Calculated properties

crystal  symmetry  theory  remark  result  lab value
EuGaF5  P21  r²SCAN+rVV10  the magnetic order is undecided  maximum local magnetic moment 6.77 μ_B; magnetic polarization J 0.93 T; E(lowest non-FM order) − E(FM) 0.0 meV per magnetic atom  -
LiUHf2N4  I4/mmm  r²SCAN  -  magnetic moment 0.00 μB/atom  -
MgAs2O6  P-31m  r²SCAN  -  mass per unit volume 5.00 g/cc; E_hull (compound itself excluded from the hull) -49 meV atom⁻¹; cohesive energy of the solid 4.49 eV per atom  -
AlB2-type VB2  P6/mmm  r²SCAN  -  volume per atom 7.8 Å^3/atom  volume = 7.93 Å³/atom (295 K, diffraction)